WGeV (I4mm)
functional: SevenNet-l3i5 (machine-learned potential)
stiffness matrix element C44: 59.38 GPa
Poisson's ratio (Voigt–Reuss–Hill average): 0.384
longitudinal acoustic velocity (polycrystalline average): 4.446 km s⁻¹
transverse acoustic velocity vT in polycrystalline form: 1.927 km s⁻¹
Debye temperature ΘD from the average sound velocity: 264.9 K

CoFeNi (P3m1)
functional: MACE-MPA-0 (machine-learned potential)
stiffness matrix element C44: 60.49 GPa
Poisson's ratio (Voigt–Reuss–Hill average): 0.322
longitudinal acoustic velocity (polycrystalline average): 5.429 km s⁻¹
transverse acoustic velocity vT in polycrystalline form: 2.781 km s⁻¹
Debye temperature ΘD from the average sound velocity: 413.1 K
measured: CoFeNi (alloy, Fm-3m): Poisson's ratio = 0.34 (isotropic average from single-crystal sound velocities)

Co3Cu (P-6m2)
functional: PET-OMat-S (machine-learned potential)
stiffness matrix element C44: 60.31 GPa
Poisson's ratio (Voigt–Reuss–Hill average): 0.307
longitudinal acoustic velocity (polycrystalline average): 5.507 km s⁻¹
transverse acoustic velocity vT in polycrystalline form: 2.907 km s⁻¹
Debye temperature ΘD from the average sound velocity: 434.2 K

ordered Ta0.2Nb0.8P (P-6m2)
functional: PET-OMat-S (machine-learned potential)
stiffness matrix element C44: 179.3 GPa
Poisson's ratio (Voigt–Reuss–Hill average): 0.237
longitudinal acoustic velocity (polycrystalline average): 6.902 km s⁻¹
transverse acoustic velocity vT in polycrystalline form: 4.050 km s⁻¹
Debye temperature ΘD from the average sound velocity: 528.9 K

Zr6BSnSi (P-6)
functional: PET-OMat-S (machine-learned potential)
stiffness matrix element C44: 72.32 GPa

YGaN2 (P3m1)
functional: SevenNet-l3i5 (machine-learned potential)
stiffness matrix element C44: 22.50 GPa
Poisson's ratio (Voigt–Reuss–Hill average): 0.384
longitudinal acoustic velocity (polycrystalline average): 5.703 km s⁻¹
transverse acoustic velocity vT in polycrystalline form: 2.479 km s⁻¹
Debye temperature ΘD from the average sound velocity: 336.8 K

AlB2As3 (P3m1)
functional: SevenNet-l3i5 (machine-learned potential)
stiffness matrix element C44: 30.66 GPa
Poisson's ratio (Voigt–Reuss–Hill average): 0.263
empirical Vickers hardness estimate: 5.953 GPa
longitudinal acoustic velocity (polycrystalline average): 5.154 km s⁻¹
transverse acoustic velocity vT in polycrystalline form: 2.923 km s⁻¹
Debye temperature ΘD from the average sound velocity: 380.9 K

Cu (copper) (Fm-3m)
functional: DFT (PBE)
stiffness matrix element C44: 87.01 GPa
measured: C44 = 75.4 GPa (at room temperature, by averaging published measurements, on single crystals)

ordered Ga0.75Al0.25As0.75Sb0.25 (P3m1)
functional: PET-OMat-S (machine-learned potential)
stiffness matrix element C44: 27.29 GPa
Poisson's ratio (Voigt–Reuss–Hill average): 0.251
empirical Vickers hardness estimate: 4.806 GPa
longitudinal acoustic velocity (polycrystalline average): 4.487 km s⁻¹
transverse acoustic velocity vT in polycrystalline form: 2.587 km s⁻¹
Debye temperature ΘD from the average sound velocity: 290.8 K

TiSi2C3 (P3m1)
functional: PET-OMat-S (machine-learned potential)
stiffness matrix element C44: 27.61 GPa
Poisson's ratio (Voigt–Reuss–Hill average): 0.322

NbZr3O8 (I4/mmm)
functional: MACE-MPA-0 (machine-learned potential)
stiffness matrix element C44: 45.78 GPa
Poisson's ratio (Voigt–Reuss–Hill average): 0.333
longitudinal acoustic velocity (polycrystalline average): 7.637 km s⁻¹
transverse acoustic velocity vT in polycrystalline form: 3.823 km s⁻¹
Debye temperature ΘD from the average sound velocity: 570.8 K

CoPtSi4 (I4_1/amd)
functional: MACE-MPA-0 (machine-learned potential)
stiffness matrix element C44: 45.27 GPa